compound; space group; system; experiment; functional; remark; result
Ag2HgGeTe4; I-4; Co substituting for Ag (site 1 of 2), 1 in 8; -; HSE06; doubtful: the moment doesn't fit the electron count, so bands are partly filled on this k-mesh; "theoretical widest gap near the Fermi level 0.422 eV; theoretical gap between filled and empty levels 0.000 eV; net spin moment of the cell 2.75 μB; largest spin moment on one atom 2.406 μB"
Al6AsSb5; Cm, No. 8; neutral As-on-Al antisite (site 5 of 6), 48-atom cell; -; HSE06; doubtful; "theoretical widest gap near the Fermi level 1.208 eV; theoretical gap between filled and empty levels 1.208 eV"
β′-molybdic oxide; P21/c, No. 14; -; MoO3 (orthorhombic alpha-MoO3, Pnma): band gap 3.2 eV; LDA; -; "theoretical widest gap near the Fermi level 1.520 eV; theoretical gap between filled and empty levels 1.520 eV"
caesium tetraiodomercurate; P21, No. 4; neutral I vacancy (site 3 of 4), 28-atom cell; -; HSE06; -; "theoretical widest gap near the Fermi level 2.278 eV; theoretical gap between filled and empty levels 0.000 eV"
sodium hexafluorostannate(IV); P-31m, No. 162; -; -; DSH; -; "theoretical widest gap near the Fermi level 12.37 eV; theoretical gap between filled and empty levels 12.37 eV"
wurtzite-stannite CZSiS; -; Re substituting for Si, 1 in 4; undoped Cu2ZnSiS4 (orthorhombic, wurtzite-derived, Pmn21): band gap 3.04 eV; LC-ωPBE; -; "theoretical widest gap near the Fermi level 6.303 eV; theoretical gap between filled and empty levels 6.303 eV; net spin moment of the cell 1 μB; largest spin moment on one atom 0.618 μB"
Sr2Zn2As3; C2/m, No. 12; Cd substituting for Zn (site 1 of 2), 1 in 12; -; HSE06; -; "theoretical widest gap near the Fermi level 0.674 eV; theoretical gap between filled and empty levels 0.674 eV"
CuSe2Br; P21/c; Cl substituting for Se (site 1 of 2), 1 in 16; -; HSE06+D3(BJ); doubtful; theoretical widest gap near the Fermi level 0.900 eV
BeAs2; P21/c; -; -; HSE06; -; "theoretical widest gap near the Fermi level 1.421 eV; theoretical gap between filled and empty levels 1.421 eV"
chalcopyrite zinc tin diphosphide; I-42d, No. 122; -; band gap 1.66 eV; HSE06; -; "theoretical widest gap near the Fermi level 1.703 eV; theoretical gap between filled and empty levels 1.703 eV"
SrMg5P4; P-3m1, No. 164; neutral P vacancy (7-fold site), 40-atom cell; -; DSH; doubtful: the k-mesh, or the interpolation on it, may be too coarse; "theoretical widest gap near the Fermi level 0.908 eV; theoretical gap between filled and empty levels 0.000 eV; net spin moment of the cell 0.500 μB; largest spin moment on one atom 0.018 μB"
VIn7Se8; Pm; middle pair; -; r²SCAN+D3(BJ)-ATM; -; "theoretical widest gap near the Fermi level 0.339 eV; theoretical gap between filled and empty levels 0.339 eV"